PoSe$_2$ (space group C2/m) | r²SCAN+D3(BJ) (remark: without LO-TO splitting) | top zone-centre optical mode: 208 cm^-1
Ba$_2$Te$_2$SeS$_3$ (space group Fmm2) | PET-OMAD-S (machine-learned potential) | ΔH$_f$: -1.1 eV/atom
Y$_2$RuNi$_3$ (space group R$\bar{3}$m) | GGA-PBEsol (remark: without LO-TO splitting) | top zone-centre optical mode: 268 cm^-1
Ru$_2$Co$_2$Ni (space group P2/m), under biaxial strain of -1% in the (001) plane | r²SCAN | magnetization M: 0.9 Bohr magnetons per atom
Mo$_2$Nb$_3$N$_5$ (space group P$\bar{6}$m2) | GGA-PBEsol | elastic stiffness c33: 754.8 GPa | elastic stiffness c44: 151.9 GPa | Voigt-Reuss-Hill Poisson ratio ν$_{VRH}$: 0.269 | v$_L$ (polycrystal): 8.384 km/s | isotropic aggregate V$_S$: 4.712 km/s | Debye temperature derived from elastic moduli: 716.1 K
Fe$_7$Pt (space group Im$\bar{3}$m), cell parameters taken from Fe$_7$Ni | r²SCAN | magnetization M: 2.4 Bohr magnetons per atom
Ta$_2$ZrAsP$_2$ (space group Amm2) | GGA-PBEsol | mean atomic volume: 17 A^3/atom
TiSi$_2$C$_3$ (space group P3m1) | GGA-PBEsol (remark: without LO-TO splitting) | top zone-centre optical mode: 819 cm^-1
VMoIrRh (space group Pmmm) | r²SCAN+SOC | mean atomic volume: 14 A^3/atom
zincblende strontium oxide (space group F$\bar{4}$3m) | HISS | calculated bandgap energy: 4.6 eV; vs experiment: SrO (Fm-3m): band gap = 5.8 eV
Zn$_3$NCl$_2$I (space group Pm) | MACE-MPA-0+D3(BJ) (machine-learned potential) | G$_{VRH}$: 15.56 GPa | isotropic Young's modulus in the Voigt–Reuss–Hill (VRH) scheme: 40.46 GPa | Voigt-Reuss-Hill Poisson ratio ν$_{VRH}$: 0.300 | v$_L$ (polycrystal): 3.492 km/s | isotropic aggregate V$_S$: 1.866 km/s | Debye temperature derived from elastic moduli: 222.6 K
Be2SeS (space group Cmmm) | GGA-PBEsol | bulk elastic modulus: 80 GPa
CoBi (space group P63/mmc) | PET-OMAD-S (machine-learned potential) | elastic stiffness c44: 81.18 GPa | Voigt-Reuss-Hill Poisson ratio ν$_{VRH}$: 0.289 | v$_L$ (polycrystal): 3.914 km/s | isotropic aggregate V$_S$: 2.131 km/s | Debye temperature derived from elastic moduli: 270.1 K
ZnAl$_2$SnAs$_4$ (space group I$\bar{4}$2m) | GGA-PBEsol | bulk elastic modulus: 67 GPa
SnGeSi$_8$ (space group R3m) | PET-MAD-S 1.6 (machine-learned potential) | ΔH$_f$: 0.1 eV/atom
AgZn2InSe4 (space group I-42m) | HSE06 | mean atomic volume: 26 A^3/atom
In$_3$Ga$_2$Sb$_5$ (space group R3m) | r²SCAN | DOS within ~0.2 eV of E$_F$: 0.028 states/eV per atom
rock-salt BaSe (space group Fm-3m) | LDA | mean atomic volume: 34 A^3/atom; vs experiment: volume = 35.94 Å³/atom (diffraction)
WAlO$_4$ (space group C2/m), under biaxial strain of +0.5% in the (010) plane | PET-OMat-S+D3(BJ) (machine-learned potential) (remark: doubtful) | mean atomic volume: 10 A^3/atom; vs experiment: unstrained WAlO4 (C2/m): volume = 9.78 Å³/atom (diffraction)
MgIn$_4$GaO$_8$ (space group R3m) | GGA-PBEsol | ΔH$_f$: -1.7 eV/atom
SrGeCl (space group R$\bar{3}$m) | r²SCAN | min. optical phonon freq. at Γ (imag. as negative): 57.17 cm^-1
Li2SnSSe2 (space group Imm2) | GGA-PBEsol | harmonic average of the effective mass of holes over crystal directions: 0.910 m_0 | G$_{VRH}$: 7.25 GPa | isotropic Young's modulus in the Voigt–Reuss–Hill (VRH) scheme: 20.19 GPa | Voigt-Reuss-Hill Poisson ratio ν$_{VRH}$: 0.392 | v$_L$ (polycrystal): 3.301 km/s
Cs$_2$Li$_4$Br$_3$Cl$_3$ (space group I222) | r²SCAN | ΔH$_f$: -2.0 eV/atom
Ga$_2$Al$_2$P$_3$Sb (space group Cm) | HSE06 | average distance between Ga and its 4 nearest neighbours: 2.451 angstrom
CsLi2AsBr6 (space group R-3) | PET-MAD-S 1.6 (machine-learned potential) | elastic stiffness c44: 4.48 GPa | Voigt-Reuss-Hill Poisson ratio ν$_{VRH}$: 0.282 | v$_L$ (polycrystal): 2.636 km/s | isotropic aggregate V$_S$: 1.452 km/s | Debye temperature derived from elastic moduli: 148.3 K
SrLaCuGa (space group F$\bar{4}$3m) | HSE06 | mean atomic volume: 27 A^3/atom
Ge$_3$Si (space group P$\bar{4}$m2), at a pressure of 2 GPa | M06-SX | calculated E$_g$ (direct): 1.177 eV
SrAu$_2$GeSn (space group Imm2) | GGA-PBEsol | bulk elastic modulus: 75 GPa
SnSeTe (space group P$\bar{3}$m1), under biaxial strain of +3% in the (0001) plane | HISS | calculated bandgap energy: 0.0 eV
BaP (space group Immm) | GGA-PBEsol | mean atomic volume: 34 A^3/atom
TiZrCN (space group R3m) | MACE-MPA-0 (machine-learned potential) | mean atomic volume: 11 A^3/atom
MgLi$_2$SnSe$_3$Te (space group Cm) | r²SCAN+SOC (remark: doubtful) | harmonic average of the effective mass of holes over crystal directions: 0.531 m_0